First-principles data

## tetragonal perovskite SRO [I4/mcm, No. 140]
PBEsol results
magnetic moment per atom: 0.35 μB per atom
experiment: SrRuO3 (orthorhombic perovskite, Pnma): saturation moment per atom = 0.28 μB

## Sc3BSn [Pm-3m, No. 221]
HSE06 results
calculated electronic band gap: 0.00 eV

## cadmium sulfide [P6_3/mmc, No. 194], biaxially strained by +1% in the (11-20) plane
PET-OMat-S (machine-learned potential) results
mean atomic volume: 21.4 Å³/atom
experiment: unstrained CdS (F-43m): volume = 24.81 Å³/atom (diffraction)

## ZrO2 [P42/nmc], +0.8% uniaxial strain along [100]
PBEsol results
lowest q = 0 optical phonon frequency ν_opt (minus sign if imaginary): 96.69 cm-1
direction-averaged optical dielectric constant: 5.596
long-wavelength index of refraction (isotropic average): 2.366
experiment: ZrO2 (tetragonal, P42/nmc): refractive index = 2.05 (film, visible region, approximate); unstrained ZrO2 (tetragonal, P42/nmc): electronic permittivity = 4.9 (average over directions)

## In2GaAlSbAs3 [Pmm2, No. 25], uniaxially strained by +2% along [010]
PW91 results
strain energy: 2.189 meV per atom
stress along the uniaxial loading direction (positive for tension): 1.353 GPa

## ScAl3N4 [P-43m, No. 215]
PET-MAD-S 1.6 (machine-learned potential) results
E_f: -1.61 eV atom⁻¹

## MgCd2Se3 [Cmc2_1, No. 36], constrained to the MgCd2S3 lattice
HSEsol results
calculated E_g^dir: 2.494 eV

## YInGa2Al2N6 [Cm, No. 8]
MACE-MPA-0 (machine-learned potential) results
E_f: -0.78 eV atom⁻¹

## Fe4Co [Fmmm, No. 69], uniaxially strained by +3% along [100]
PET-OMat-S (machine-learned potential) results
strain energy: 4.360 meV per atom
stress along the uniaxial loading direction (positive for tension): 3.946 GPa

## In4PAs3 [R3m]
MACE-MPA-0 (machine-learned potential) results
remark: without LO-TO splitting
ω_max(Γ): 302 cm-1

## MgCoO2 [Cm, No. 8], biaxially strained by +1% in the (100) plane
LDA results
magnetic moment per atom: 0.00 μB per atom

## SnSi6C7 [R3m, No. 160], uniaxially strained by -2.25% along [0001]
PBEsol+D3 results
calculated E_g^dir: 2.097 eV

## AlGaN2 [P3m1]
MACE-MPA-0 (machine-learned potential) results
mean atomic volume: 11.2 Å³/atom

## GaAl2As3 [Imm2]
mBJ results
calculated electronic band gap: 2.18 eV

## sodium lanthanum titanate [I-42m, No. 121], uniaxially strained by -0.75% along [001]
PBEsol results
strain energy: 0.618 meV per atom
stress along the uniaxial loading direction (positive for tension): -2.177 GPa

## MnCo3 [P4/mmm], +1% biaxial strain in the (001) plane
r2SCAN+rVV10 results
calculated electronic band gap: 0.00 eV

## TaPt3Se8 [P2/m, No. 10]
PBE+D3(BJ) results
shortest center-to-vertex distance in the Se coordination polyhedron: 2.515 Å
largest Se–ligand distance in the first coordination shell: 2.609 Å

## barium aluminum tantalate [P4/mmm, No. 123]
SevenNet-0+D3(BJ) (machine-learned potential) results
mean atomic volume: 13.0 Å³/atom

## Y3TlZnP4 [P-43m, No. 215]
PBE results
lowest q = 0 optical phonon frequency ν_opt (minus sign if imaginary): 50.86 cm-1
direction-averaged optical dielectric constant: 8.436

## AlBNP [P3m1]
rev-vdW-DF2 results
length of lattice vector a: 3.058 Å
lattice parameter c: 12.10 Å
density ρ: 2.805 g/cm³
average nearest-neighbour interatomic distance: 1.914 Å

## SrCaC2O6 [Pmc21], +0.75% biaxial strain in the (001) plane
PBE results
calculated electronic band gap: 4.80 eV

## Li2Mn3VO8 [C2/m, No. 12]
PET-OMat-S (machine-learned potential) results
K_0: 111 GPa

## RhAl3 [Pm-3m, No. 221]
PET-OMat-S (machine-learned potential) results
K_0: 139 GPa

## CuNi2O3 [C2/m], -0.8% uniaxial strain along [001]
SevenNet-l3i5 (machine-learned potential) results
strain energy: 0.360 meV per atom
stress along the uniaxial loading direction (positive for tension): -1.458 GPa